Simulation summary

| formula | symmetry | system | expt. | functional | remark | volume [Å³ per atom] |
|---|---|---|---|---|---|---|
| monoclinic WO3 | P21/c | - | volume 13.22 Å³/atom (diffraction) | PET-MAD-S 1.6 (machine-learned potential) | - | 14 |
| orthorhombic YSc2AlN4 | Cccm | - | - | r²SCAN | - | 12 |
| CrMoN2 | P-3m1 | +3% biaxial strain in the (0001) plane | - | PET-MAD-S 1.6 (machine-learned potential) | - | 9 |
| hexagonal TaP | P63/mmc | - | - | PBE | - | 16 |
| hexagonal NbWS2Se2 | P-6m2 | - | - | PBE+D3(BJ) | - | 19 |
| rhombohedral SrCaF4 | R-3m | -1.5% biaxial strain in the (0001) plane | - | PBEsol | - | 14 |
| tetragonal Ni3Pd3Sb2 | I-4m2 | - | - | PBEsol | - | 14 |
| cubic MgCdAl4O8 | F-43m | +3% biaxial strain in the (001) plane | - | PBE | - | 11 |
| cubic NaLaHf2O6 | Fm-3m | - | - | r²SCAN | doubtful | 14 |
| tetragonal Sr2HfMnO6 | P4/mmm | - | - | PBE | not the ground state | 13 |
| orthorhombic NaAgTe | Pnma | at 8 GPa | - | r²SCAN | - | 22 |
| L12 MgAg3 | Pm-3m | +0.5% biaxial strain in the (001) plane | unstrained MgAg3 (Pm-3m): volume 17.34 Å³/atom (diffraction) | MACE-MPA-0 (machine-learned potential) | - | 18 |